## InBN2 (P-4m2), -2% biaxial strain parallel to (001)
HSE06@PBE results
computed electronic band gap: 1.91 eV

## c-boron nitride, uniaxial ε_[110] = +2.4%, ε_⊥ = 0
HSE03 results
computed electronic band gap: 5.27 eV
experiment: unstrained BN (cubic, F-43m): band gap 6.4 eV

## antifluorite lithium selenide (Fm-3m), -2% biaxial strain parallel to (111)
GW (G₀W₀@PBE) results
computed electronic band gap: 4.44 eV

## GaScN2 (P-4m2), using the InGaN2 cell parameters
DFT (LDA) results
computed electronic band gap: 2.00 eV

## Nowotny–Juza lithium zinc phosphide
DFT (r2SCAN) results
computed electronic band gap: 1.58 eV
experiment: band gap 2.04 eV (direct)

## potassium bromide (Fm-3m), using the KI cell parameters
GW (G₀W₀@PBEsol) results
computed electronic band gap: 6.72 eV
experiment: unstrained KBr (Fm-3m): band gap 7.4 eV

## antifluorite potassium telluride, uniaxial strain ∥ [001]: +1%
HSE06@PBE results
computed electronic band gap: 2.83 eV

## ilmenite lithium niobate
DFT-PBEsol results
computed electronic band gap: 3.95 eV
experiment: LiNbO3 (ferroelectric, R3c): optical gap 3.78 eV (direct, optical absorption)

## TiCuS2 (P-3m1)
DFT (r2SCAN) results
computed electronic band gap: 0.00 eV

## GePbC2 (P-4m2)
DFT-PBEsol results
computed electronic band gap: 0.43 eV

## Al3NP2 (P3m1), +0.8% biaxial strain parallel to (11-20)
DFT-PBEsol results
computed electronic band gap: 0.00 eV

## double perovskite InNaRb2F6
HSE06@PBE results
computed electronic band gap: 7.73 eV

## gallium phosphide
WC results
computed electronic band gap: 1.45 eV
experiment: band gap 2.3 eV (zinc-blende, indirect)

## Ti4CN3 (P4/mmm)
DFT-PBEsol results
computed electronic band gap: 0.00 eV

## AgNb3 (Cmmm)
DFT-PBEsol results
computed electronic band gap: 0.00 eV
experiment: AgNb3 (phase not stated): band gap 0 eV (a metal, no gap)

## Rb3KCl4 (Pm-3m)
PBE0@PBE results
computed electronic band gap: 7.12 eV

## ZrSiC2 (R3m)
HSE06@PBE results
computed electronic band gap: 1.78 eV

## half-Heusler HfNiSn (F-43m), at 4 GPa
GW (G₀W₀@PBE) results
computed electronic band gap: 0.96 eV
experiment: HfNiSn (half-Heusler, F-43m): band gap 0.22 eV (approximate, undoped)

## indium(I) iodide (Cmcm), at a pressure of 2 GPa
PBE0 results
computed electronic band gap: 1.53 eV

## lead fluoride (Fm-3m)
GW (G₀W₀@PBE) results
computed electronic band gap: 6.23 eV
experiment: band gap 5.84 eV (298 K, reflectance)

## YKS2 (R-3m), at a pressure of 6 GPa
DFT-PBEsol results
computed electronic band gap: 1.90 eV
experiment: YKS2 (R-3m): band gap 4.01 eV (doped, band edge in photoluminescence excitation)

## gallium antimonide, uniaxial ε_[001] = +3%, ε_⊥ = 0
DFT-PBEsol results
computed electronic band gap: 0.00 eV
experiment: unstrained GaSb (sphalerite, F-43m): band gap 0.7 eV

## clausthalite (lead selenide), uniaxial ε_[001] = +4.5%, ε_⊥ = 0
DFT (LDA) results
remark: doubtful: the gap is so narrow that the bands may be crossed or inverted
computed electronic band gap: 0.09 eV
experiment: unstrained PbSe (Fm-3m): band gap 0.27 eV (approximate)

## cubic sodium sulfide
mBJ results
computed electronic band gap: 5.01 eV

## RhRu3 (P-6m2)
DFT (r2SCAN) results
computed electronic band gap: 0.00 eV

## AlNb2Ti (P4/mmm)
AM05 results
computed electronic band gap: 0.00 eV

## zinc-blende cadmium sulfide, at a pressure of 0.5 GPa
PBE0 results
computed electronic band gap: 2.90 eV
experiment: CdS (zincblende, F-43m) at ambient pressure: band gap 2.4 eV (300 K, direct)

## gallium arsenide, at a pressure of 6 GPa
GW (G₀W₀@PBEsol) results
computed electronic band gap: 1.62 eV
experiment: GaAs (cubic, F-43m) at ambient pressure: band gap 1.42 eV (direct)

## B2AsSb (R3m), at a pressure of 4 GPa
DFT-PBE results
computed electronic band gap: 0.67 eV

## BeCdSSe (R3m)
PBEsol0 results
computed electronic band gap: 3.57 eV

## fluorite calcium fluoride, +1% biaxial strain parallel to (111)
GW (G₀W₀@PBE) results
computed electronic band gap: 10.54 eV
experiment: unstrained CaF2 (Fm-3m): band gap 11.8 eV (indirect)

## AlScN2 (P-4m2), using the GaAlN2 cell parameters
SCAN results
computed electronic band gap: 2.21 eV